Simulation summary

| Formula | Symmetry | Theory | Remark | Result | observed |
|---|---|---|---|---|---|
| CoFeSe2 | P-4m2 | HSEsol | - | calculated least direct gap 2.63 eV; calculated band gap with spin-orbit coupling 2.47 eV; density 5.09 g/cm³; energy above competing phases -29 meV/atom | - |
| Li3AgIn4Se4S4 | R3m, No. 160 | HSE06 | - | calculated least direct gap 0.49 eV | - |
| SiO2 | Ibam | HSE06 | - | calculated least direct gap 7.82 eV | SiO2 (P42/mnm): optical gap = 8.75 eV (single crystal, 290 K, optical absorption threshold) |
| cubic perovskite SrSiO3 | - | HSE06 | - | calculated least direct gap 5.41 eV | - |
| SnSe | Cmc21, No. 36 | HSE06 | - | calculated least direct gap 1.23 eV; density 5.90 g/cm³; energy above competing phases 8 meV/atom | SnSe (Pnma): density = 6.179 g/cm³ (273 K); SnSe (orthorhombic, Pnma): smallest direct gap = 1.2 eV (300 K) |
| ZnBeTe2 | P-4m2 | r2SCAN | - | calculated least direct gap 2.47 eV | - |
| HgCN2 | P21/c, No. 14 | HSE06 | - | calculated least direct gap 3.48 eV; calculated band gap with spin-orbit coupling 3.24 eV | - |
| C6H8BN3 | Cc, No. 9 | HSE06 | - | calculated least direct gap 2.97 eV | - |
| NdRhTe | F-43m | HSE06 | 4f levels left out | calculated least direct gap 1.37 eV | - |
| PdSi3P4 | I-42m, No. 121 | HSE06 | - | calculated least direct gap 1.25 eV | - |
| Hf(SeO3)2 | P-3, No. 147 | HSE06 | - | calculated least direct gap 5.81 eV; calculated band gap with spin-orbit coupling 5.24 eV | - |
| Zn2AsN3 | Cmc21, No. 36 | HSE06 | - | calculated least direct gap 3.18 eV; density 5.95 g/cm³; energy above competing phases 82 meV/atom | - |
| Be2SnGeP4 | I-4, No. 82 | HSE06 | - | calculated least direct gap 1.83 eV; density 3.73 g/cm³; energy above competing phases 18 meV/atom | - |
| Li2YScCO2 | R3m, No. 160 | r2SCAN | - | calculated least direct gap 1.08 eV | - |
| AgAs2 | P21/c, No. 14 | HSE06 | - | calculated least direct gap 1.20 eV; density 6.20 g/cm³; energy above competing phases 11 meV/atom | - |
| PbBi2MgTi2O9 | P3c1, No. 158 | HSEsol | - | calculated least direct gap 3.99 eV; calculated band gap with spin-orbit coupling 3.60 eV; density 8.09 g/cm³ | - |
| TlTaWO6 | Ima2, No. 46 | HSE06 | - | calculated least direct gap 4.71 eV; calculated band gap with spin-orbit coupling 4.56 eV | - |
| KYSnS4 | P-1, No. 2 | HSEsol | - | calculated least direct gap 2.70 eV; calculated band gap with spin-orbit coupling 2.52 eV; density 3.24 g/cm³; energy above competing phases 16 meV/atom | - |
| gamma-S | P2/c | HSE06+D3 | - | calculated least direct gap 3.23 eV; density 2.14 g/cm³; energy above competing phases 3 meV/atom | density = 2.04 g/cm³ (gamma monoclinic) |
| Au3NbTe4 | P-43m, No. 215 | HSE06 | - | calculated least direct gap 1.76 eV | - |
| Cu2(NH3)4SO4 | I-4, No. 82 | r2SCAN+U | - | calculated least direct gap 3.48 eV | - |
| KLa5Ti5O18 | R3, No. 146 | PBEsol | - | calculated least direct gap 2.73 eV | - |
| GaSiSe | R-3m | r2SCAN+D4 | - | calculated least direct gap 1.17 eV | - |
| Rb4Hf2(O2)F10 | Immm, No. 71 | HSE06 | - | calculated least direct gap 6.35 eV | - |
| altaite (PbTe) | - | HSE06 | - | calculated least direct gap 1.16 eV | smallest direct gap = 0.32 eV (rocksalt, 300 K, direct) |
| NaHCl2 | R-3m | r2SCAN+rVV10 | - | calculated least direct gap 6.25 eV | - |
| MgZrN2 | P3m1, No. 156 | HSE06 | - | calculated least direct gap 4.18 eV; density 4.73 g/cm³; energy above competing phases 97 meV/atom | - |
| In5Ga2N7 | P31, No. 144 | HSE06 | - | calculated least direct gap 1.01 eV | - |
| Pr2IBrCl4 | Pm, No. 6 | HSE06 | 4f levels left out | calculated least direct gap 4.46 eV | - |
| CdAu2SnS4 | P-42c, No. 112 | HSE06 | - | calculated least direct gap 2.33 eV | - |
| Y4Bi3O6F9 | Pc | HSE06 | - | calculated least direct gap 4.67 eV | - |
| AgPN2 | I-42d, No. 122 | HSE06 | - | calculated least direct gap 4.17 eV; calculated band gap with spin-orbit coupling 3.31 eV; density 6.30 g/cm³; energy above competing phases 144 meV/atom | - |